Within WC, rhombohedral WMo in No. 166 (on the lattice of NbMo) is found to have a mean density of states in a window of roughly ±0.2 eV centred on EF of 0.756 states/eV per atom and a mean Fermi speed of 7.024 10⁵ m/s. cubic Nb4C3N in No. 221 (on the lattice of V4C3N) was studied in PBEsol, where its mean density of states in a window of roughly ±0.2 eV centred on EF equals 0.283 states/eV per atom. Within PBEsol, ThS in Fm-3m is found to have a mean density of states in a window of roughly ±0.2 eV centred on EF of 0.608 states/eV per atom, a mean Fermi speed of 6.401 10⁵ m/s, a Hill-averaged shear modulus GH of 39.98 GPa, an aggregate Young's modulus Y (VRH) of 108.9 GPa, a C11 of 332.2 GPa and a C12 of 31.81 GPa. Within LDA+SOC, TaRu2Ag in Fm-3m (at 5 GPa) is found to have a mean density of states in a window of roughly ±0.2 eV centred on EF of 1.256 states/eV per atom and a mean Fermi speed of 3.113 10⁵ m/s. cubic Ca3Pb in No. 221 (-1% biaxial strain in the (110) plane) was studied in PBEsol (remark: doubtful: the average over energy may be far from the value at the Fermi level itself, and can even change the other way), where its mean density of states in a window of roughly ±0.2 eV centred on EF equals 0.605 states/eV per atom and its mean Fermi speed equals 1.823 10⁵ m/s. SnCuO2 in P4mm was studied in r2SCAN+rVV10, where its mean density of states in a window of roughly ±0.2 eV centred on EF equals 0.340 states/eV per atom and its mean Fermi speed equals 3.960 10⁵ m/s. tetragonal Cu3AuCl4 in No. 139 was studied in PBE (remark: doubtful), where its mean density of states in a window of roughly ±0.2 eV centred on EF equals 0.216 states/eV per atom. orthorhombic CrCS in No. 31 (-0.8% biaxial strain in the (001) plane) was studied in PBEsol, where its mean density of states in a window of roughly ±0.2 eV centred on EF equals 0.638 states/eV per atom, its energy difference ΔE with respect to the unstrained lattice equals 1.175 meV atom⁻¹ and its avg. in-plane stress (+ = tension) equals -2.310 GPa. rock-salt TaC in No. 225 was studied in PBEsol, where its mean density of states in a window of roughly ±0.2 eV centred on EF equals 0.308 states/eV per atom, its mean Fermi speed equals 9.815 10⁵ m/s, its Hill-averaged shear modulus GH equals 227.9 GPa, its aggregate Young's modulus Y (VRH) equals 560.6 GPa, its C11 equals 770.0 GPa and its C12 equals 134.1 GPa. In experiments on it, the shear modulus is 216 GPa (room-temperature experiment of Brown et al. 1966), the Young's modulus is 560 GPa, the C11 is 550 GPa (B1, single crystal, neutron data) and the C12 is 150 GPa (B1, single crystal, neutron data). rhombohedral NiFe in No. 166 was studied in LAK, where its mean density of states in a window of roughly ±0.2 eV centred on EF equals 0.904 states/eV per atom, its mean Fermi speed equals 3.729 10⁵ m/s, its near-EF spin polarization equals -72.71 % and its highest spin moment of any atom equals 2.957 μ_B. In the lab, Fe0.5Ni0.5 (alloy, Fm-3m) shows an ordered moment of 2.6 μB (for Fe, neutron diffraction and magnetometry). TiNiGe2 in Pmn21 (-0.75% uniaxial strain along [100]) was studied in PBEsol, where its mean density of states in a window of roughly ±0.2 eV centred on EF equals 0.421 states/eV per atom, its energy difference ΔE with respect to the unstrained lattice equals 0.461 meV atom⁻¹ and its uniaxial stress (+ tensile, − compressive) equals -1.186 GPa. trigonal AuAg2In in No. 156 was studied in PBE, where its mean density of states in a window of roughly ±0.2 eV centred on EF equals 0.236 states/eV per atom, its mean Fermi speed equals 11.06 10⁵ m/s, its unscreened plasma energy averaged over polarisation directions equals 6.908 eV, its in-plane Drude plasma frequency equals 6.761 eV, its Drude plasma energy ħω_p along the c axis equals 7.194 eV and its direction-averaged ρλ equals 12.31 10⁻¹⁶ Ω m².